Simulation summary

BaBO₃ (space group Pnma) | r²SCAN | mean linear thermal expansion coefficient at room temperature within the full quasi-harmonic approximation (r2SCAN): 11.4 ppm/K | fraction of the positive contribution to thermal expansion canceled by modes with negative Grüneisen parameters at room temperature (r2SCAN): 13 % | Young's modulus times the square of the r2SCAN mean linear thermal expansion coefficient at room temperature: 3.7 J/(m³ K²)
TiRu₃O₈ (space group Immm) | r²SCAN (remark: the magnetic order is undecided) | magnetic moment per atom: 0.00 μ_B/atom
Cs6TaVTe8 (space group Pmn21) | HSE | calculated E_gap: 1.92 eV
Tl₂In₁₀Sn₃Te₁₉ (space group C2), temperature: 300 | Boltzmann equation in PET-MAD, on a structure that the potential relaxed and DFT didn't | off-diagonal share of the lattice thermal conductivity at room temperature in an MLIP-based BTE calculation: 41.66 % | 4-phonon scattering normalised by total scattering for heat-transporting modes at room temperature (phonon Boltzmann equation, MLFF): 13.7 % | phonon mean-free-path at a normalised accumulated thermal conductivity of 0.5 at room temperature (Peierls–Boltzmann equation, ML interatomic potential): 20.4 nm | lattice thermal conductivity κa at room temperature (Boltzmann transport, ML potential): 0.24 W m⁻¹ K⁻¹ | phononic thermal conductivity κph parallel to the crystallographic b axis at room temperature from the BTE with a machine learning potential (MLP): 0.17 W m⁻¹ K⁻¹ | MLIP-based BTE lattice thermal conductivity along c at room temperature: 0.20 W m⁻¹ K⁻¹
ordered Ta₀.₇₅Nb₀.₂₅C (space group Pm3̄m) | r²SCAN | ρ_calc: 12.74 g/cm^3 | E_compound − E_competing phases: 10 meV/atom | atomisation energy per atom: 8.27 eV atom⁻¹ | density of states at the Fermi energy: 0.32 per eV per atom
Mn2HF3 (space group C2/m) | r2SCAN+U | average volume per atom: 12.7 Å^3/atom
defect chalcopyrite HgGa₂S₄ (space group I4̄) | r2SCAN+rVV10 | E_f: -0.68 eV atom⁻¹
KMgCrO₄F (space group Pna2₁) | r²SCAN | magnetic moment per atom: 0.00 μ_B/atom
Re₃B (space group Pnma) | r²SCAN | ρ_calc: 19.07 g/cm^3 | atomisation energy per atom: 7.41 eV atom⁻¹ | density of states at the Fermi energy: 0.561 per eV per atom; vs expt.: Re3B (Cmcm): density 19.355 g/cm³ (X-ray)
SmNiBN (space group P4/nmm) | r²SCAN | shear elastic modulus: 100 GPa | tensile modulus: 253 GPa
LaTcO₅ (space group Cmcm) | r²SCAN | calculated Kane energy at the minimum direct band gap: 0.00 eV
NbWReS₆ (space group P2₁/m), temperature: 300 | Boltzmann equation in r2SCAN+rVV10 | mean κ_lat at room temperature obtained by solving the phonon Boltzmann equation with r2SCAN force constants: 57.58 W m⁻¹ K⁻¹ | mean relative phonon linewidth at room temperature (BTE, r2SCAN): 0.17 % | fractional contribution of intermode tunnelling to κph at room temperature from the phonon Boltzmann equation in r2SCAN: 0.11 %
Ga4GeO4 (space group I-4) | r²SCAN | calculated E_gap: 1.13 eV
Ti₃ON (space group R3̄), (101̄1) facet | r²SCAN | E_vac − EF: 2.88 eV
VO₂F (space group P2₁/c) | r²SCAN | E_f: -2.64 eV atom⁻¹
MoO₂Cl₂ (space group R32) | an independent-particle absorption spectrum (r2SCAN, shifted to HSE06's gap) | calculated optical absorption edge minus bandgap: 0.12 eV | birefringence at a wavelength of 589 nm: 0.314 | n(589 nm): 2.13
LiGe₂Br₅ (space group Cm), (311̄) facet | r2SCAN+rVV10 | γ_surf: 0.14 J m⁻²
Cu₂CdGeSe₂S₂ (space group C2), (100) facet | r²SCAN | γ_surf: 0.34 J m⁻²
NaBiSe₂ (space group R3̄m) | G0W0 with spin-orbit coupling | calculated E_gap: 1.26 eV
CaDy₁₄SnS₂₄ (space group R3) | r²SCAN | average volume per atom: 25.1 Å^3/atom
Ba₂CaSc₂S₆ (space group C2/c) | r²SCAN | calculated minimum vertical gap between the valence and conduction bands: 2.09 eV
NaPd₃Pb₅ (space group P6/mmm) | r²SCAN | E_f: -0.20 eV atom⁻¹
HgInPSe (space group R3m) | r2SCAN+rVV10 | ρ_calc: 6.54 g/cm^3 | E_compound − E_competing phases: 29 meV/atom | atomisation energy per atom: 2.72 eV atom⁻¹
AlZr₄N₃ (space group P6₃/mmc) | GGA-PBEsol | bulk elastic modulus: 192 GPa
YGe3 (space group Cmcm) | r2SCAN+rVV10 | E_f: -0.51 eV atom⁻¹
cubic K₂Sn₂O₃ | r2SCAN+rVV10 | calculated minimum vertical gap between the valence and conduction bands: 1.40 eV
Pb4Bi3 (space group P63/m), (14-52) surface | r2SCAN+rVV10 | E_vac − EF: 3.92 eV
ordered Rb₀.₅K₀.₅Ni₂CoO₆ (space group C2/m) | r2SCAN+U | calculated E_gap: 1.87 eV
TiMoTeSeS2 (space group P-3m1), temperature: 300, bands: hse06, doping: 20 | Boltzmann transport at a constant relaxation time (r2SCAN's bands fitted to HSE06's, with spin-orbit coupling) | S (n-type, 10²⁰ cm⁻³, 300 K, constant τ): -170 uV/K | inertial (conductivity) effective mass at room temperature with 10²⁰ electrons/cm³: 0.78 m₀ | complexity factor (n-type, 10²⁰ carriers/cm³, 300 K): 3.3 | maximum n-type power factor at room temperature (τ = 10 fs): 11.2 μW/(cm K²) | best-axis power factor S²σ at optimal electron doping at room temperature for a relaxation time of 10 fs: 16.9 μW/(cm K²) | peak σS² along the most favorable axis relative to σS² along the least favorable axis at equal n-type doping (300 K): 1000
Cu2SiTe2Se (space group Cmc21) | HSE06 with spin-orbit coupling | calculated E_gap: 0.95 eV
ZrN (space group P63/mmc) | GGA-PBEsol | average volume per atom: 11.8 Å^3/atom; vs expt.: ZrN (Fm-3m): volume 11.99 Å³/atom (diffraction)
CuPdO2 (space group I4122), temperature: 300 | r2SCAN+U | r2SCAN+U BTE 4ph share of heat-carrying phonon scattering at room temperature: 11.0 % | r2SCAN+U BTE phonon MFP at 50% thermal conductivity accumulation at room temperature: 188.1 nm | relative increase in r²SCAN+U κph at room temperature with isotope scattering switched off: 6.5 %